First-principles data

crystal; space group; system; functional; remark; average volume per atom [Å³ per atom]; experiment
fluorite-type Sn₂Pt; -; -; PBE; -; 23.4; volume 22.19 Å³/atom (diffraction)
GeSi₄C₅; I4̄, No. 82; ε_[110] = -1%, uniaxial; GFN1-xTB (tight binding); -; 11.4; -
NiCo₂Rh; P4/mmm, No. 123; -; PET-OMat-S (machine-learned potential); -; 11.8; -
NiFeMn₄B₄; C2/m, No. 12; -; revPBE; doubtful; 9.2; -
HfZr2SiO8; C2/m; -2% uniaxial strain along [100]; PET-OMat-S+D3(BJ) (machine-learned potential); -; 11.3; -
Pd; Fm-3m; -; TPSS; -; 14.9; volume 14.75 Å³/atom (diffraction)
Hf₃Sn₃P₅N₃; P6̄, No. 174; -; MACE-MPA-0 (machine-learned potential); -; 24.2; -
YNaF₄; R3̄m, No. 166; -; PET-MAD-S 1.6 (machine-learned potential); -; 13.8; -